DFT results

Hf2 S3 (#12) by LDA => calculated band gap 0.00 eV
Mo1 Ni7 (#225) by PBEsol+DMFT => calculated band gap 0.00 eV
Al3 Fe2 Hf3 Rh1 (#189) by HSE06 => calculated band gap 0.00 eV
F30 O6 Se7 (#148) by PBEsol => calculated band gap 2.09 eV
2H-TaS2 (P63/mmc), +2.4% uniaxial strain along [1-100], other dimensions held by HSEsol+SOC => calculated band gap 0.00 eV
Fe2 La1 O5 Sr1 (#123) by PBEsol => calculated band gap 0.00 eV
MoCr3Al2C2 (P3m1), +1% biaxial strain in the (10-10) plane by vdW-DF-C09 => calculated band gap 0.00 eV
Ba2 Mn1 Se4 (#69), uniaxial strain ∥ [100]: -2% by HSE06 (remark: not the ground state) => calculated band gap 0.00 eV
La1 Mn1 Sn2 Ti1 (#119) by PBEsol+DMFT => calculated band gap 0.00 eV
Ge3 Se8 Sr2 (#12), pressure: 1 GPa by HSE06 => calculated band gap 0.52 eV
RbInS2 (R-3m) by WC => calculated band gap 1.82 eV
Al2 Se5 (#12), pressure: 1.5 GPa by HSE06+D3 => calculated band gap 2.10 eV
B3 titanium nitride by PBEsol+DMFT => calculated band gap 0.00 eV [measured: TiN (rock-salt (B1), Fm-3m): band gap = 0 eV (a metal, no gap)]
C1 I2 La2 (#164) by HSE06+D3(BJ) => calculated band gap 0.85 eV
Ag2 Ge1 S3 (#9), biaxial ε∥ = +1.5%, (001) plane by MN15 => calculated band gap 3.12 eV [measured: unstrained Ag2 Ge1 S3 (Cmc21): band gap = 2.04 eV (powder, UV-vis diffuse reflectance)]
Ag3 N1 O3 Se1 (#161) by M06-SX => calculated band gap 2.17 eV
Mo1 S2 Se4 Sn2 (#156), pressure: 3 GPa by HSEsol => calculated band gap 0.00 eV
Ag2 Al1 Ba4 Zn1 (#8) by r2SCAN => calculated band gap 0.00 eV
Ti4Si3O (Cmmm) by HSE06 => calculated band gap 0.00 eV
Zr2PdLi3Al2 (P3m1) by HSE06 => calculated band gap 0.00 eV
Cu1 I1 O1 (#33) by rVV10 (remark: doubtful: the gap is so narrow that the bands may be crossed or inverted) => calculated band gap 0.04 eV
Mo2WGe2 (P4/mbm) by HSEsol => calculated band gap 0.00 eV
MgPt4Zn3 (I4/mmm), -1.2% biaxial strain in the (100) plane by SOGGA => calculated band gap 0.00 eV
carbon disulfide (#205), biaxial ε∥ = -0.8%, (001) plane by SOGGA11-X => calculated band gap 6.06 eV
rhombohedral BiFeO3 (R3c), +1% biaxial strain in the (11-20) plane by HSE06 => calculated band gap 3.54 eV
Ni3 Pt4 W1 (#139) by r2SCAN => calculated band gap 0.00 eV
Cr7 Ge1 (#200), (111) biaxial strain, ε∥ = +2%, ε⊥ = 0 by HISS => calculated band gap 0.00 eV
SrIrNi (Imma), +1.6% uniaxial strain along [100], other dimensions held by HSE06 => calculated band gap 0.00 eV
ordered Ge1.5Si1.5N4 (#146), biaxial ε∥ = +1.5%, (0001) plane by LAK => calculated band gap 3.58 eV
cesium hexafluorosilicate (#225) by HSE06 => calculated band gap 9.35 eV
TaNbMn2Ni4 (P4/mmm), -1% uniaxial strain along [001] by r2SCAN => calculated band gap 0.00 eV
Ir8Te5S7 (P1) by HSE06 => calculated band gap 0.57 eV